At the hybrid DFT (HSE06) level, Sn4S3Se (Amm2) (on the lattice of Pb4S3Se) shows a computed minimum vertical band gap of 1.239 eV. Experimentally, SnS0.75Se0.25 (alloy, orthorhombic, Pnma) has a smallest direct gap of 1.2 eV (film, UV-Vis transmission).
According to hybrid DFT (HSE06), SrMgF4 (Cmcm) has a computed minimum vertical band gap of 8.623 eV.
According to DD-RSH-CAM, triclinic C$_{17}$H$_{15}$NO$_{4}$ (P1) has a computed minimum vertical band gap of 5.290 eV.
At the HSE06@PBE level, MgTe (F-43m) (+1% biaxial strain in the (110) plane, other dimensions held) shows a computed minimum vertical band gap of 3.108 eV. Measurements on unstrained MgTe (F-43m) find a band gap of 3.6 eV.
According to B3LYP, monoclinic TaNb$_{2}$VO$_{10}$ (Cm) has a computed minimum vertical band gap of 2.866 eV.
According to hybrid DFT (HSE06), tetragonal Ba$_{2}$CuInO$_{3}$S (P4/nmm) (+3% shear strain between [110] and [001]) (remark: doubtful: the cells may differ in a second way, such as a distortion that only some of them made, so their differences needn't come from the stated change) has a computed minimum vertical band gap of 1.706 eV.
At the MS0 level, monoclinic Sr$_{3}$SnGe$_{5}$P$_{6}$ (Cm) (on the lattice of Ca3SnGe5P6) (remark: doubtful: the gap is so narrow that the bands may be crossed or inverted) shows a computed minimum vertical band gap of 0.462 eV.
At the evGW@r2SCAN level, rhombohedral KScIn$_{2}$Br$_{6}$ (R3) (at 3 GPa) shows a computed minimum vertical band gap of 5.011 eV.